First-principles data

According to r²SCAN, CsGdO₂ (R3m) has a formation energy of -2.78 eV per atom.

According to r²SCAN, PaAlSi₂ (P-3m1) has a formation energy of -0.34 eV per atom.

According to r²SCAN, Lu₂BeO₄ (Pnma) has a formation energy of -3.57 eV per atom.

At the r²SCAN level, Y2NiIn (Cmcm) shows a formation energy of -0.50 eV per atom.

According to r²SCAN, Pb2ScSbO6 (Fm-3m) has a formation energy of -2.04 eV per atom.

According to r2SCAN+rVV10, AlZrTe (I4/mmm) has a formation energy of -0.68 eV per atom.

According to r²SCAN, löllingite-type ruthenium diarsenide has a formation energy of -0.45 eV per atom.

According to r2SCAN+rVV10, Li₂PdH₆ (Fm-3m) has a formation energy of -0.23 eV per atom.

At the r2SCAN+D4 level, AgGeSb₂Te₅ (P3m1) shows a formation energy of -0.04 eV per atom.

According to r2SCAN+rVV10, LaThAu (Pnma) has a formation energy of -0.49 eV per atom.

According to r2SCAN+rVV10, LaB₂N₃ (P6₃/mcm) has a formation energy of -1.51 eV per atom.

At the r2SCAN+rVV10 level, MnGeTe₂ (P4/mmm) shows a formation energy of -0.27 eV per atom.

According to r2SCAN+rVV10, BaCuSb (P6₃/mmc) has a formation energy of -0.84 eV per atom.

At the r²SCAN level, potassium metatantalate (Pm-3m) shows a formation energy of -2.94 eV per atom. Measurements on it find a formation enthalpy of -1408 kJ/mol (perovskite, powder, calorimetry).

At the r²SCAN level, MgAl2Se4 (R-3m) shows a formation energy of -1.14 eV per atom.

At the r²SCAN level, LuIr₄B₄ (I4₁/acd) shows a formation energy of -0.51 eV per atom.

According to r²SCAN, BaCdZnF₆ (Cmcm) has a formation energy of -3.06 eV per atom.

According to r2SCAN+rVV10, Sc2NCl2 (R-3m) has a formation energy of -2.34 eV per atom.

At the GGA-PBE level, CsCl-type RuGa shows a formation energy of -0.27 eV per atom. Measurements on it find a formation enthalpy of -70.8 kJ/mol (give or take 0.024, by direct synthesis calorimetry).

According to r²SCAN, CaLu₂CF₄ (R-3m) has a formation energy of -3.24 eV per atom.

At the r²SCAN level, NaInTe₂O₈ (C2/m) shows a formation energy of -1.24 eV per atom.

At the r²SCAN level, Rh₃SnSi₂ (Cmcm) shows a formation energy of -0.66 eV per atom.

According to r²SCAN, Pt₆B₂Bi (R-3m) has a formation energy of -0.22 eV per atom.

According to r²SCAN, SmPt2Si2 (I4/mmm) has a formation energy of -1.11 eV per atom.

According to r²SCAN, ThCu₂P₂ (P-3m1) has a formation energy of -0.88 eV per atom.

According to r²SCAN, GdNiSb2 (P4/nmm) has a formation energy of -0.75 eV per atom.

At the r2SCAN+rVV10 level, Cs₂HgO₂ (I4/mmm) shows a formation energy of -1.20 eV per atom.

According to r²SCAN, tetragonal germanium monoarsenide has a formation energy of 0.09 eV per atom.

At the r2SCAN+rVV10 level, InAsO4 (Cmcm) shows a formation energy of -1.64 eV per atom. Experiment gives InAsO4 (phase not stated) a formation enthalpy of -233.8 kcal/mol, or -1.69 eV/atom (298 K).

At the r²SCAN level, Ba₂IrPt₂ (Cmce) shows a formation energy of -0.65 eV per atom.

At the r²SCAN level, Zr₃Mo₂Ga₄ (P6₃/mcm) shows a formation energy of -0.50 eV per atom.

According to r2SCAN+rVV10, AcRh (Pm-3m) has a formation energy of -0.53 eV per atom.